DFT (PBE) run on t-zirconium oxide, -1% axial strain in the [110] direction finished: calculated smallest direct gap = 4.132 eV [experiment: ZrO2 (tetragonal, P42/nmc): smallest direct gap = 5.87 eV (film, nanostructure, 5 nm layers in Al2O3 nanolaminate, Al2O3 absorption subtracted, optical transmission and reflection)]
PBE0 run on TiZrBa₂O₆ in P4/mmm finished: calculated smallest direct gap = 4.462 eV
PBE0 run on Pb3SnTi2O9 in Cm, +1% uniaxial strain along [010], other dimensions held finished: calculated smallest direct gap = 4.608 eV
HSE06@PBE run on TaBiBa₂O₆ in Pmm2, (001) plane strained biaxially by +1.5% finished: calculated smallest direct gap = 3.329 eV [experiment: TaBiBa2O6 (R-3): band gap = 3.2 eV (film, 40 nm, optical absorption)]
HSE06@PBE run on molybdic oxide, isolated sheet, both in-plane lattice constants changed by +1% finished: calculated smallest direct gap = 4.559 eV
hybrid DFT (HSE06) run on Lu₂PCl₂Br in P2/m, at the lattice parameters of Sc₂PCl₂Br finished: calculated smallest direct gap = 2.158 eV
GW (G₀W₀@PBE) run on Sc2AlN3 in P-3m1 finished: calculated smallest direct gap = 2.936 eV
DFT (PBE) run on ordered MoSe₁.₅Te₀.₅ in P3m1, (0001) plane strained biaxially by -0.8% finished: calculated smallest direct gap = 1.215 eV [experiment: MoSe1.5Te0.5 (alloy, P63/mmc): optical gap = 1.42 eV (1 layer, photoluminescence peak)]
PBEsol+U run on TiSiO4 in P2, -2.4% uniaxial strain along [010] finished: calculated smallest direct gap = 3.957 eV
PBE+D3(BJ) run on ZrSSe in R3m (remark: doubtful: the gap is so narrow that the bands may be crossed or inverted) finished: calculated smallest direct gap = 0.983 eV
vdW-DF-C09 run on ordered Zr₀.₂₅Ti₀.₇₅O₂ in Cm, sheared by +3% between the [001] and [010] axes (remark: doubtful: the cells may differ in a second way, such as a distortion that only some of them made, so their differences needn't come from the stated change) finished: calculated smallest direct gap = 2.622 eV
PBE+D3(BJ) run on GaInSSe in P-6m2, (0001) plane strained biaxially by -2% finished: calculated smallest direct gap = 1.012 eV
HSE06@PBE run on sodium bismuth sulfide in I4₁/amd, +2.4% axial strain in the [100] direction finished: calculated smallest direct gap = 1.159 eV [experiment: NaBiS2 (alloy, Fm-3m): band gap = 1.4 eV (nanostructure, optical absorption)]
DFT (PBEsol) run on LaAgTa2O7 in I-4m2, -3% uniaxial strain along [110], other dimensions held finished: calculated smallest direct gap = 1.142 eV
DFT (r2SCAN) run on TiZr₂HfO₈ in I-42m, +1.6% axial strain in the [001] direction finished: calculated smallest direct gap = 4.012 eV
rVV10 run on PbCdPF in P4/nmm, on the lattice of CaCdPF finished: calculated smallest direct gap = 1.438 eV